formula  space group  system  method  remark  result  experiment
W3HfSi5  Cm  -  DFT-r2SCAN  -  average volume per atom 14.8 A^3/atom  -
ordered Sn<sub>0.125</sub>Si<sub>0.875</sub>C  P3m1  +2.4% biaxial strain in the (0001) plane, other dimensions held  r²SCAN+SOC  -  electron band mass 0.38 mₑ  -
Sr3NP  Pm-3m  -  MACE-MPA-0 (machine-learned potential)  without LO-TO splitting  highest phonon wavenumber at q = 0 (without LO–TO splitting) 202 cm⁻¹  -
MnHgS<sub>2</sub>  P3m1  on the lattice of CdHgS2  DFT (LDA)  -  maximum atom-resolved spin moment 4.215 Bohr magnetons  -
Mg<sub>2</sub>MnSe<sub>3</sub>  C2/m  +2% biaxial strain in the (100) plane, other dimensions held  DFT-PBEsol  -  net magnetic moment μ 0.00 μB/atom  -
Cu2Sb-type Mn<sub>2</sub>Sb  -  -  DFT-PBE  -  unit cell dimension a 3.910 Å; c-axis lattice parameter 13.06 Å; theoretical density 7.703 g cm⁻³; average nearest-neighbor distance ⟨d<sub>NN</sub>⟩ 2.691 Å  a = 4.08, c = 6.55 Å (C38), density 7 g/cm³ (tetragonal, 298 K)
Ba<sub>2</sub>LaAg<sub>3</sub>O<sub>7</sub>  Pmmm  -  vdW-DF2  -  average volume per atom 17.7 A^3/atom  -
ordered Sn<sub>0.5</sub>Si<sub>0.5</sub>O<sub>2</sub>  Pc  -2% biaxial strain in the (001) plane  DFT-r2SCAN  -  unit cell dimension a 5.405 Å; b-axis lattice constant 7.852 Å; c-axis lattice parameter 4.289 Å; theoretical density 3.847 g cm⁻³; average nearest-neighbor distance ⟨d<sub>NN</sub>⟩ 1.728 Å; d<sub>min</sub>(Sn–first shell) 1.917 Å  -
LiCoF<sub>4</sub>  I4<sub>1</sub>/amd  -  PBE0  -  net magnetic moment μ 0.67 μB/atom  -
ScInGa<sub>2</sub>O<sub>6</sub>  R3  -3.6% uniaxial strain along [1-100], other dimensions held  DFT-PBEsol  -  electron band mass 0.31 mₑ  -
1T-PtSe2  P-3m1  -  DFT (LDA)  -  average volume per atom 19.2 A^3/atom  volume 20.18 Å³/atom (diffraction)
CoMn  P-6m2  -  DFT-PBEsol  doubtful  electronic DOS in a window of about ±0.2 eV centered on the Fermi energy 1.299 states/eV per atom; avg. Fermi velocity v<sub>F</sub> 3.211 10⁵ m/s  -
ordered Hf<sub>0.25</sub>Zr<sub>0.75</sub>O<sub>2</sub>  P-4m2  +0.75% biaxial strain in the (001) plane  DFT-PBEsol  -  unit cell dimension a 3.606 Å; c-axis lattice parameter 10.31 Å; theoretical density 7.186 g cm⁻³; average nearest-neighbor distance ⟨d<sub>NN</sub>⟩ 2.079 Å; d<sub>min</sub>(O–first shell) 2.075 Å; longest O–X distance (X = first-shell neighbor) 2.081 Å  -
trigonal Cd2AsBr  P3m1  -  DFT-PBEsol  -  average volume per atom 30.5 A^3/atom  -
NbMoS<sub>2</sub>Se<sub>2</sub>  P3m1  -  PET-MAD-S 1.6 (machine-learned potential)  doubtful: it includes the strain energy of another functional's geometry  formation energy per atom -0.96 eV atom⁻¹  -
Hf3V2Se8Te2  P3m1  +1.5% uniaxial strain along [1-100]  DFT (LDA)  -  electronic DOS in a window of about ±0.4 eV centered on the Fermi energy 0.496 states/eV per atom; spin polarization P close to the Fermi level 56.18 %; maximum atom-resolved spin moment 1.423 Bohr magnetons  -